DFT (PBEsol) gives GaMo3C2 (P6_3/mmc, no. 194) a formation energy of -0.1 eV per atom.
hybrid DFT (HSE06) predicts that VGaO4 (Cmcm, no. 63) has a lattice constant a of 5.568 Å, a lattice constant b of 8.239 Å, a lattice constant c of 6.058 Å, a density of 4.414 g/cm³, a mean distance to the nearest neighbour of 1.741 Å and a shortest distance from O to its first shell of neighbours of 1.640 Å.
DFT (PBEsol) predicts that Pt5W (P4/mmm, no. 123) (at 8 GPa) has a calculated band gap of 0.0 eV.
hybrid DFT (HSE06) predicts that Ir5Ru4 (I4/mmm, no. 139) has an elastic constant C33 of 659.3 GPa, an elastic constant C44 of 318.7 GPa, a Poisson's ratio (Hill average) of 0.218, a longitudinal speed of sound in a polycrystal of 6.330 km/s, a transverse speed of sound in a polycrystal of 3.802 km/s and an elastic Debye temperature of 524.1 K.
WC predicts that HfTiF6 (Fm-3m) (remark: doubtful: it includes the strain energy of another functional's geometry) has a formation energy of -3.4 eV per atom.
hybrid DFT (HSE06) predicts that GaFeCr2N (P4/mmm, no. 123) (remark: doubtful: the result may owe much to the strain of another method's geometry) has a density of states within about 0.2 eV of the Fermi level of 0.270 states/eV per atom and a spin polarisation near the Fermi level of -27.05 %.
DFT (r2SCAN) gives In2Os (Fddd, no. 70) a calculated smallest direct gap of 0.801 eV.
DFT (PBEsol) gives Al3Ga3ScN7 (Cm, no. 8) (-4.5% uniaxial strain along [010]) a calculated band gap of 2.5 eV.
PET-MAD-S 1.6 (machine-learned potential) gives Ni4V2Ge5 (Ibam) (+2% uniaxial strain along [100], other dimensions held) an energy relative to the unstrained cell of 3.709 meV/atom and a uniaxial stress, positive in tension of 4.272 GPa.
DFT (r2SCAN) gives Pb8S5SeTe2 (P2/m) (remark: doubtful) a mean electron effective mass of 0.17 electron masses.
SevenNet-0 (machine-learned potential) gives ordered Ru2Si0.5Ge0.5 (Pmn2_1, no. 31) a volume of 14 Å³ per atom.
EAM (force field) predicts that AgCu (Pmma, no. 51) (remark: without LO-TO splitting) has a highest zone-center phonon frequency of 204 cm⁻¹.
PBEsol+SOC predicts that InAgSeS (R3m, no. 160) has a density of states within about 0.2 eV of the Fermi level of 0.260 states/eV per atom and a mean Fermi velocity of 3.214 10⁵ m/s.
TPSS predicts that Sr3Ge2O7 (I4/mmm) has a calculated smallest direct gap of 2.427 eV.
DFT (r2SCAN) gives L12 Ni3Ge (Pm-3m) a formation energy of -0.2 eV per atom. Experimentally, it has a formation enthalpy of -117 kJ/mol.
DFT (r2SCAN) gives RhSc (P4/mmm, no. 123) a volume of 17 Å³ per atom. When RhSc (Pm-3m) is measured, the volume is 16.45 Å³/atom (diffraction).